Calculated properties

DFT-r2SCAN gives K2PuO4(O2) [C2/m, No. 12] a local magnetic moment on Pu of 0.88 Bohr magnetons.

DFT-r2SCAN gives Ta6PtSn [Pm-3, No. 200] a local magnetic moment on Ta of 0.06 Bohr magnetons and a local magnetic moment on Pt of 0.08 Bohr magnetons.

DFT-r2SCAN predicts that K8CmO6 [R-3] has a magnetic moment per Cm site of 5.95 Bohr magnetons and a local magnetic moment on O of -0.07 Bohr magnetons.

r2SCAN+U gives Sr4Ca4CuCo7O24 [Cm, No. 8] a local magnetic moment on Cu of -0.52 Bohr magnetons.

DFT-r2SCAN gives Hf2FeNi [P4/mmm, No. 123] a local magnetic moment on Hf of -0.18 Bohr magnetons, a local magnetic moment on Fe of 1.52 Bohr magnetons and a local magnetic moment on Ni of 0.22 Bohr magnetons.

r2SCAN+rVV10 gives AlCr4Te8 [F-43m, No. 216] a local magnetic moment on Cr of 3.10 Bohr magnetons.

DFT-r2SCAN gives YScSb [P4/nmm, No. 129] a local magnetic moment on Sc of 0.30 Bohr magnetons.

DFT-r2SCAN predicts that Zr2FeNi [Amm2, No. 38] has a local magnetic moment on Fe of 2.20 Bohr magnetons.

r2SCAN+rVV10 predicts that CsCuNpS3 [Cmcm, No. 63] has a local magnetic moment on Cu of -0.06 Bohr magnetons and a local magnetic moment on Np of 2.96 Bohr magnetons.

r2SCAN+U+rVV10 gives RbZnCrCl6 [P312, No. 149] a local magnetic moment on Cr of 2.74 Bohr magnetons.

DFT-r2SCAN gives MgCoNi14 [Amm2, No. 38] a local magnetic moment on Mg of -0.05 Bohr magnetons and a local magnetic moment on Co of 1.89 Bohr magnetons.

DFT-r2SCAN predicts that Pd14PtTe [Amm2, No. 38] has a local magnetic moment on Pt of 0.21 Bohr magnetons.

r2SCAN+U+rVV10 gives CuMn2O6 [P-31m, No. 162] a local magnetic moment on Cu of -0.94 Bohr magnetons, a local magnetic moment on Mn of 2.71 Bohr magnetons and a local magnetic moment on O of -0.36 Bohr magnetons.

DFT-r2SCAN gives Na3Li2RuO6 [C2/m, No. 12] a local magnetic moment on Ru of 0.57 Bohr magnetons.

DFT-r2SCAN gives CoNi3Pt12 [P4/mmm, No. 123] a local magnetic moment on Co of 2.30 Bohr magnetons.

DFT-r2SCAN gives Na2Mg2IO6 [C2/m, No. 12] a local magnetic moment on I of 0.11 Bohr magnetons.

DFT-r2SCAN predicts that AcRhPuO6 [P312, No. 149] has a local magnetic moment on Rh of -0.09 Bohr magnetons, a local magnetic moment on Pu of 2.21 Bohr magnetons and a local magnetic moment on O of -0.08 Bohr magnetons.

DFT-r2SCAN gives TaNi15Cu4 [P4/mmm, No. 123] a local magnetic moment on Ta of -0.05 Bohr magnetons.

r2SCAN+rVV10 gives TlMgNpBr6 [P-31c] a local magnetic moment on Np of 3.76 Bohr magnetons.

DFT-r2SCAN gives CuCr2Se4 [Fd-3m, No. 227] a local magnetic moment on Cu of -0.16 Bohr magnetons, a local magnetic moment on Cr of 2.86 Bohr magnetons and a local magnetic moment on Se of -0.16 Bohr magnetons. As measured, it has an ordered moment of 2.81 μB (for Cr, neutron diffraction).

DFT-r2SCAN gives Y4CoIn3 [P4/mmm, No. 123] a local magnetic moment on Co of 1.69 Bohr magnetons.

DFT-r2SCAN gives MnRhGe [P-62m, No. 189] a local magnetic moment on Mn of 3.91 Bohr magnetons and a local magnetic moment on Rh of 0.24 Bohr magnetons.

r2SCAN+U predicts that Ga2V2O7 [C2/c, No. 15] has a local magnetic moment on V of 0.78 Bohr magnetons.

r2SCAN+rVV10 gives La8InBi5 [I-4, No. 82] a local magnetic moment on In of -0.06 Bohr magnetons.

DFT-r2SCAN predicts that CuMn2Se4 [Fd-3m, No. 227] has a local magnetic moment on Cu of -0.16 Bohr magnetons, a local magnetic moment on Mn of 3.74 Bohr magnetons and a local magnetic moment on Se of -0.13 Bohr magnetons.

DFT-r2SCAN predicts that Mn2Ni9Ga [P4/mmm, No. 123] has a local magnetic moment on Mn of 3.53 Bohr magnetons and a local magnetic moment on Ga of -0.04 Bohr magnetons.

DFT-r2SCAN predicts that YFe6Al6 [Immm, No. 71] has a local magnetic moment on Y of -0.18 Bohr magnetons.

DFT-r2SCAN gives Mo3Co3C [Fd-3m] a local magnetic moment on Mo of 0.12 Bohr magnetons.

DFT-r2SCAN gives CoIr3 [R-3m, No. 166] a local magnetic moment on Co of 1.95 Bohr magnetons.

DFT-r2SCAN gives Mn2CrGe [F-43m] a local magnetic moment on Cr of 3.34 Bohr magnetons and a local magnetic moment on Ge of -0.11 Bohr magnetons.

r2SCAN+U gives KFeInF6 [C2/c, No. 15] a local magnetic moment on Fe of 3.50 Bohr magnetons.

r2SCAN+rVV10 gives Rb3Np3ZrSe8 [R-3m] a local magnetic moment on Np of 3.72 Bohr magnetons and a local magnetic moment on Zr of 0.08 Bohr magnetons.